DFT results

HfZrO4 (Pmmn) / PET-OMAD-S (machine-learned potential) / volume: 11.0 Å³/atom
TiBiSc2O6 (R32), pressurized to 2 GPa / PET-OMat-S (machine-learned potential) / volume: 12.6 Å³/atom
NbW3Se8 (Pmm2) / optB88-vdW / density of states within about 0.4 eV of the Fermi level: 0.258 states/eV per atom
AlNbC2 (R-3m) / MACE-MPA-0 (machine-learned potential) / shear modulus (Hill average): 92.55 GPa / Young's modulus (Hill average): 247.0 GPa / elastic constant C11: 400.8 GPa / elastic constant C12: 163.8 GPa / elastic constant C13: 151.4 GPa / elastic constant C33: 516.5 GPa
Zn3S2Te (P3m1), biaxially strained by -1% in the (0001) plane / PET-OMAD-S (machine-learned potential) / energy relative to the unstrained cell: 1.826 meV/atom / mean in-plane stress, positive in tension: -1.353 GPa
ScCuS2 (P3m1), -0.8% uniaxial strain along [0001] / RPBE / volume: 19.0 Å³/atom; vs experimental value: unstrained ScCuS2 (P3m1): volume = 18.40 Å³/atom (diffraction)
W2S3Se (Pmm2), +1% uniaxial strain along [001] / HSE06@PBE / computed band gap: 1.31 eV
L12 Fe3Pt (Pm-3m) / BLYP / computed band gap: 0.00 eV
MgSnSSe (R3m) / PET-OMAD-S (machine-learned potential) / volume: 22.1 Å³/atom
CoCu2 (P-3m1) / revPBE (remark: doubtful: it includes the strain energy of another functional's geometry) / formation energy: 0.14 eV/atom
Ba2PbHf3O9 (P4/mmm), biaxially strained by +0.75% in the (110) plane / GGA-PBE / computed band gap: 3.30 eV
CsAg3O2 (P-3m1) / GGA-PBE / volume: 27.7 Å³/atom
Hg2PCl (R3m) / GGA-PBE (remark: doubtful) / formation energy: -0.18 eV/atom
MgZnO2 (Pm) / SevenNet-0 (machine-learned potential) / volume: 12.3 Å³/atom
ZrSeTe, sheet / HSE / computed band gap: 0.00 eV
FeCo3B4 (Cm) / MACE-MPA-0 (machine-learned potential) / bulk modulus: 246 GPa
Ti2NbVO8 (Pmmm) / r²SCAN (remark: doubtful: it includes the strain energy of another functional's geometry) / formation energy: -3.00 eV/atom
SnSe2, two-dimensional crystal / r²SCAN (remark: without LO-TO splitting) / highest zone-center phonon frequency: 260 cm-1
NbTiSiGe (Pmmm) / PET-OMAD-S (machine-learned potential) / shear modulus (Hill average): 52.44 GPa / Young's modulus (Hill average): 140.4 GPa / Poisson's ratio (Hill average): 0.339 / longitudinal speed of sound in a polycrystal: 5.763 km/s / transverse speed of sound in a polycrystal: 2.845 km/s / elastic Debye temperature: 381.6 K
vacancy-ordered double perovskite Cs2TiCl6, pressurized to 4 GPa / PW91 / computed band gap: 2.18 eV; vs experimental value: Cs2TiCl6 (Fm-3m): optical gap = 2.54 eV (film, optical absorption onset)
Mg2AsI (R3m), biaxially strained by +3% in the (0001) plane / PET-OMAD-S (machine-learned potential) / lowest optical phonon at the zone centre (negative if imaginary): 37.54 cm⁻¹
3C-SiC, biaxially strained by -1% in the (111) plane / GGA-PBE (remark: without LO-TO splitting) / highest zone-center phonon frequency: 797 cm-1; vs experimental value: unstrained SiC (3C (zinc blende), F-43m): highest zone-centre phonon = 797.5 cm⁻¹ (292 K, FTIR reflectance)
Sn2Ge2Se3Te (Pm), +1.12% [010]/[001] shear strain / rev-vdW-DF2 / computed band gap: 0.55 eV
Nb8VRu4Sn (I4/mcm) / GGA-PBE / formation energy: -0.13 eV/atom